Computed values

According to HSEsol, In3GaV4O16 [C2] has a theoretical Eg (direct) of 3.061 eV.

Experiment gives LaAlO3 (R-3c) a band gap of 5.6 eV (single crystal, optical measurement). At the DFT-HSE06 level, cubic lanthanum aluminate [Pm-3m] shows a theoretical Eg (direct) of 5.051 eV.

At the DFT-HSE06 level, monoclinic BaBiO3 [C2/m] (+1.5% uniaxial strain along [001]) shows a theoretical Eg (direct) of 2.096 eV, a strain energy per atom of 1.840 meV per atom and an applied uniaxial stress (σ > 0 for tension) of 2.420 GPa.

At the MS-PBEl level, Ca2Al2Te5 [P-3m1] (+1.6% biaxial strain in the (0001) plane) shows a theoretical Eg (direct) of 0.682 eV.